First-principles data

SnPtS2Te2 (Imm2, orthorhombic)
functional: r2SCAN
density of states within about 0.4 eV of the Fermi level: 0.177 states/eV per atom

CoAlSi (Pnma, orthorhombic)
functional: PBEsol
volume: 13.2 Å³/atom

Ca3SiO (Imma, orthorhombic), [100] axis strained uniaxially by +2%
functional: evGW@r²SCAN
calculated smallest direct gap: 0.894 eV
measured: unstrained Ca3SiO (Imma): band gap = 0.87 eV (powder, diffuse reflectance)

Ca2TeSO8 (P-4m2, tetragonal)
functional: HSE06
calculated smallest direct gap: 5.155 eV

Pt2Tl3 (P-3m1, trigonal)
functional: r²SCAN+SOC
density of states within about 0.2 eV of the Fermi level: 0.243 states/eV per atom

TiGe (P213)
functional: PET-OMat-S (machine-learned potential)
formation energy: -0.49 eV/atom

SrSnO3 (Imma, orthorhombic), [010] axis strained uniaxially by +1.2%
functional: PBEsol
mean electron effective mass: 0.35 m_e

Al6N5As (R3, rhombohedral)
functional: PBEsol
mean electron effective mass: 0.24 m_e